Calculations on ScTaS2 [P-6m2, No. 187] with DFT-PBEsol yield a lowest optical phonon at the zone centre (negative if imaginary) of -70.04 cm⁻¹.

Calculations on InGaPSb [Pmm2, No. 25] with PET-OMAD-S (machine-learned potential) (remark: without LO-TO splitting) yield a highest zone-center phonon of 298 cm⁻¹.

Calculations on Mo3WS8 [P-6m2, No. 187] with rVV10 yield an elastic constant C13 of 12.97 GPa, an elastic constant C33 of 56.81 GPa, an elastic constant C44 of 13.91 GPa and a Poisson's ratio (Hill average) of 0.240.

Calculations on BiNaCs2I6 [Fm-3m, No. 225] ((111) biaxial strain, ε = -0.75%) with DFT-PBE yield a volume of 48.7 Å³ per atom.

Calculations on BiYNa [I4/mmm, No. 139] ((001) biaxial strain, ε = -1.5%) with DFT-PBE yield a volume of 28.9 Å³ per atom.

With DFT-r2SCAN, we obtain for PbCsBr3 [Pm-3m, No. 221] (same cell size and shape as CsHgBr3) an electron effective mass of 0.15 electron masses.

With DFT-PBEsol, we obtain for Pt2VS3Se3 [P3m1, No. 156] a density of states within about 0.2 eV of the Fermi level of 0.293 states/eV per atom, a spin polarisation near the Fermi level of 72.36 % and a largest spin moment on one atom of 1.240 μB.

With r2SCAN+rVV10, we obtain for MnP-type NiSi (remark: doubtful: it includes the strain energy of another functional's geometry) a formation energy of -0.49 eV per atom. Experimentally, it has a formation enthalpy of -20.5 kcal/mol (298 K).

With DFT-PBEsol, we obtain for B8 MgTe a calculated smallest direct gap of 1.950 eV. In experiments on MgTe (F-43m), the band gap is 3.6 eV.

Calculations on Co4GeSn [P-6m2, No. 187] with DFT-PBE yield a density of states within about 0.2 eV of the Fermi level of 1.299 states/eV per atom, a spin polarisation near the Fermi level of -44.67 % and a largest spin moment on one atom of 0.756 μB.

Calculations on AlGaAs2 [P3m1, No. 156] ((0001) biaxial strain, ε = -1.6%) with DFT-PBE yield a volume of 23.4 Å³ per atom.

Calculations on SnCrS4 [Cmmm, No. 65] with DFT-PBEsol yield a density of states within about 0.2 eV of the Fermi level of 0.494 states/eV per atom, a spin polarisation near the Fermi level of 67.82 % and a largest spin moment on one atom of 2.229 μB.

Calculations on CdZn5P4 [P-42m] with DFT-PBEsol yield a volume of 18.7 Å³ per atom.

Calculations on orthorhombic MgGeN2 (-3% biaxial strain parallel to (001), zero out-of-plane strain) with DFT (LDA) yield a mean distance to the nearest neighbour of 1.865 Å, a shortest distance from N to its first shell of neighbours of 1.817 Å and a longest distance from N to its first shell of neighbours of 2.038 Å.

With PET-OMat-S (machine-learned potential), we obtain for MoSi [Cmmm, No. 65] a volume of 14.6 Å³ per atom.

Calculations on Zn2Cd2HgS5 [R3m, No. 160] ((0001) biaxial strain, ε = +3%) with Stillinger-Weber (force field) yield a volume of 23.6 Å³ per atom.

With PBEsol+D3(BJ)-ATM, we obtain for Na4SiGeO6 [Cm, No. 8] (under 6 GPa) a volume of 12.0 Å³ per atom.

Calculations on TiWO5 [Cc] (+1.6% biaxial strain in the (100) plane) with DFT-PBE yield a longest distance from W to its first shell of neighbours of 2.220 Å and a strain normal to the (100) plane of -0.741 %.

Calculations on InSc2YN4 [P4mm, No. 99] ((001) biaxial strain, ε = -1.5%) with DFT-PBEsol yield a strain normal to the (001) plane of 1.456 %.

With DFT-PBEsol, we obtain for Mg2AgOH3 [P4/mmm, No. 123] a density of states within about 0.2 eV of the Fermi level of 0.076 states/eV per atom.

Calculations on ScMg3 [Pm-3m, No. 221] with DFT-PBEsol yield an elastic constant C44 of 45.30 GPa and a Poisson's ratio (Hill average) of 0.330.

Calculations on rutile IrO2 ((001) biaxial strain, ε = -4.5%) with PET-OMAD-S (machine-learned potential) yield an energy relative to the unstrained cell of 71.06 meV/atom and a mean in-plane stress, positive in tension of -25.99 GPa.

With DFT-PBEsol, we obtain for RbNaBi2F8 [P2/m] (remark: doubtful) a hole mass (harmonic mean over directions) of 2.429 m_e.

Calculations on GeHfO4 [P63mc, No. 186] with HSE06@PBE yield a calculated smallest direct gap of 6.260 eV.